First-principles data

crystal; space group; system; functional; remark; result; measured
zirconium tin sulfide ZrSnS3; Pnma, #62; -; HSE06+D3; -; "theoretical direct gap Eg^dir 1.28 eV; theoretical SOC-corrected band gap 1.28 eV; ρ 4.51 g/cc; formation energy ΔEcp relative to the most competing phases -9 meV per atom"; band gap = 1.16 eV (powder, optical measurement), band gap = 1.21 eV (powder, optical measurement), density = 4.302 g/cm³ (orthorhombic, calculated from X-ray cell)
Sc-Pd-Ga compound ScPdGa; Pnma, #62; (210) face; r²SCAN; -; workfunction 3.82 eV; -
Sr-Ag-Sn compound SrAgSn3; I4mm, #107; (112) face; the study of adsorption in HSE06+D4 (starting from r2SCAN+rVV10's structures); on one of two sides that nearly tie; "E_ads of COOH (HSE06+D4) -0.99 eV; COOH adsorption energy minus HCOO adsorption energy using HSE06 with Grimme's D4 dispersion correction 1.00 eV"; -
B2 Hf4 N6 Zr3; C2/m, #12; treated as non-magnetic; r²SCAN; -; formation enthalpy -1.55 eV atom⁻¹; -
magnesium nickel germanide Mg2NiGe2; C2/m, #12; -; r²SCAN; -; formation enthalpy -0.29 eV atom⁻¹; -
scandium chromium carbide ScCrC2; P6_3/mmc, #194; (0001) face; r²SCAN; -; workfunction 3.37 eV; -
Ti-Ni-Cu compound TiNi2Cu; Pmmn, #59; (001) face; the study of adsorption in HSE06+D4 (starting from r2SCAN's structures); -; "O adsorption energy (HSE06+D4) -1.21 eV; N adsorption energy (HSE06+D4) -1.07 eV; HSE06-D4 adsorption energy of N relative to that of O 0.14 eV"; -
Mg4Te3S; I-42m; -; derived from a search for surface states (r2SCAN+rVV10); may differ on a face or cut of like energy; surface band gap as a percentage of the bulk gap at the semi-local level 93 %; -
palladium tungsten selenide Pd15WSe32; P-1, #2; -; r²SCAN; -; theoretical band-gap energy 0.00 eV; -
Y-Zn compound Y2Zn3; Immm, #71; (110) face; r²SCAN; -; E_surf 1.28 J/m²; -
chalcopyrite zinc germanium arsenide; I-42d, #122; -; r²SCAN; -; "ρ 5.31 g/cc; cohesive energy Ec 3.00 eV atom⁻¹"; density = 5.325 g/cm³ (chalcopyrite, 298 K, X-ray)
TiFeCoSi; F-43m; -; r²SCAN; -; bulk modulus 210 GPa; -
CuCdAlTe3; I-42d; -; r²SCAN; -; average volume per atom 29.8 Å3/atom; -
barium indium gallium oxide Ba2InGaO5; Imma, #74; -; r2SCAN+rVV10; -; "ρ 6.38 g/cc; formation energy ΔEcp relative to the most competing phases -30 meV per atom; cohesive energy Ec 5.22 eV atom⁻¹"; -
ZnMoO4; P-1; -; an optimally tuned hybrid (PBE-based); -; "tuned SR EXX fraction 24.1 %; Wannier function spread (tuning orbital) 1.04 Å²"; -
radium gallium oxide Ra2Ga2O5; Pbca, #61; -; HSE06; -; theoretical band-gap energy 4.27 eV; -
Pa-Zr-Co compound PaZrCo; Fddd, #70; -; r²SCAN; -; average volume per atom 19.0 Å3/atom; -
silver zinc indium telluride AgZnInTe3; I-42d, #122; (106) face; r2SCAN+rVV10; -; E_surf 0.43 J/m²; -
calcium platinum oxide Ca4PtO6; R-3c, #167; -; HSE06; -; theoretical band-gap energy 4.20 eV; -
barium silver silicide BaAg3Si; P4/nmm, #129; -; r²SCAN; -; "modulus of rigidity 22 GPa; Young's modulus (Y) 60 GPa"; -
calcium cobalt tungsten oxide Ca2CoWO6; P2_1/c, #14; -; r2SCAN+U; -; "ΔG_OH* 0.02 eV; η_OER 0.65 V; Gibbs free energy change for converting adsorbed OH to adsorbed O 1.88 eV; distance of the descriptor ΔG(*O) − ΔG(*OH) from 1.6 eV 0.28 eV"; -
Ca5 N6 Si2; C2/m, #12; -; r²SCAN; -; formation enthalpy -1.35 eV atom⁻¹; -
Ta2Mo2C3; C2/m; -; r²SCAN; -; bulk modulus 247 GPa; -
calcium tantalum oxide Ca3Ta2O8; I4_1/a, #88; -; r²SCAN; -; bulk modulus 130 GPa; -